DFT results

We ran DFT (PBEsol) on CuZn5 [Cmmm] and found that its mean atomic volume is 13.3 Å^3/atom.

We ran vdW-DF-C09 on Sn2AsTeSe3 [C2] (on the lattice of Sn2SbTeSe3) and found that its calculated E_gap is 0.00 eV.

We ran HSE06 hybrid DFT on Zr2PdNiCu2In2 [P-4m2] and found that its near-Fermi-level density of states (DOS, window half-width ≈ 0.2 eV) is 0.282 states/eV per atom.

We ran DFT (PBEsol) on hexagonal diamond Si [P63/mmc] and found that its calculated E_gap is 0.29 eV. In experiments on Si (P63/mmc), the band gap is 1.2 eV (4-layer polytype, optical transmission).

We ran evGW0@PBEsol on SnBrI [Pnma] and found that its calculated direct gap E_g,dir is 3.393 eV.

We ran HSE06 hybrid DFT on Pd2TeSe6 [P-31m] and found that its mean atomic volume is 21.5 Å^3/atom.

We ran HSE06 hybrid DFT on Na2IrF6 [P-31m] ((0001) biaxial strain, ε = -0.5%) and found that its out-of-plane strain ε_⊥ for the (0001) orientation is 0.515 %.

When C12H8AgN5Se3 [C2] is calculated with r2SCAN+D3(BJ), the average first-shell bond length around the Se site is 1.866 Å.

We ran DFT (PBEsol) on Tl2LiMnH6 [P-3m1] and found that its ρ is 6.830 g/cm³, its mean nearest-neighbor separation is 1.873 Å and its longest Tl bond length in the first coordination shell is 2.780 Å.

When MgAg2MnO4 [P2/m] (-1.5% biaxial strain in the (001) plane) is calculated with r2SCAN meta-GGA, the largest atomic spin magnetic moment is 2.653 μ_B, the total energy per atom referenced to zero strain is 4.651 meV/atom and the direction-averaged in-plane stress σ_ip (positive for tension) is -4.346 GPa.

When LiOH [R3m] is calculated with DFT (PBEsol) (remark: doubtful), the mean nearest-neighbor separation is 1.297 Å.

We ran AM05+SOC on Ti4IrCo [P4/mmm] (+1.2% shear, axes [100] and [001]) and found that its calculated E_gap is 0.00 eV.